{"formula": "Ta2O5 (tantalum pentoxide)", "sg": "#139", "xc": "HSE06@PBE", "calculated smallest direct gap [eV]": 3.460, "experiment": "Ta2O5 (Amm2): band gap 4.0 eV (powder, diffuse reflectance)"}
{"formula": "Ca2Ni6SnC (calcium nickel tin carbide)", "sg": "#166", "xc": "MACE-MPA-0 (machine-learned potential)", "lowest zone-center optical phonon frequency (negative if imaginary) [cm⁻¹]": 72.13}
{"formula": "Bi2Sr5OSe", "sg": "#123", "xc": "HSE06 hybrid DFT", "unit-cell edge length a [angstrom]": 4.931, "c-axis lattice parameter [angstrom]": 11.90, "density ρ [g/cm3]": 5.458, "mean nearest-neighbour distance [angstrom]": 2.966}
{"formula": "PdPtNiSi3 (palladium platinum nickel silicide)", "sg": "#25", "xc": "mBEEF", "volume [A^3/atom]": 14}
{"formula": "SrNiO3 (strontium nickelate)", "sg": "#186", "xc": "HSEsol", "calculated band gap [eV]": 2.9}
{"formula": "MnCu2SiS3Se", "sg": "#8", "xc": "DFT (PBEsol)", "remark": "without LO-TO splitting", "top zone-centre optical mode [cm⁻¹]": 480}
{"formula": "Ti2FeVMn4N2", "sg": "#139", "xc": "PBEsol+DMFT", "maximum long-time d-shell magnetic moment in the paramagnetic phase [μ_B]": 0.783, "largest equal-time local magnetic moment of any d shell [μ_B]": 2.139, "quasiparticle mass enhancement 1/Z": 1.765}
{"formula": "CdIn4P4Se", "sg": "R3m", "xc": "r2SCAN meta-GGA", "formation energy per atom [eV/atom]": -0.4}